DFT results

Vashishta (force field) run on wurtzite InP, under biaxial strain of +2% in the (0001) plane (remark: without LO-TO splitting) finished: highest optical phonon frequency at Γ = 349 cm⁻¹; vs lab value: unstrained InP (zincblende, F-43m): highest zone-centre phonon = 308.2 cm⁻¹ (4.2 K, quoted from earlier work)